Calculated properties

Experimentally, Li3Sb (P63/mmc) has a = 4.689, c = 8.328 Å and a density of 2.96 g/cm³ (hexagonal, calculated density).
Task: estimate the GGA-PBEsol result for hexagonal lithium antimonide (No. 194).
Answer: lattice constant a 4.643 Å, lattice constant c 8.258 Å, density 3.071 g/cm³, mean distance to the nearest neighbour 2.681 Å, shortest distance from Sb to its first shell of neighbours 2.681 Å and longest distance from Sb to its first shell of neighbours 2.997 Å

Task: estimate the r2SCAN+rVV10 result for trigonal TiMo3Se2Te6 (No. 156).
Answer: lattice constant a 3.532 Å, lattice constant c 27.68 Å, density 6.991 g/cm³ and mean distance to the nearest neighbour 2.671 Å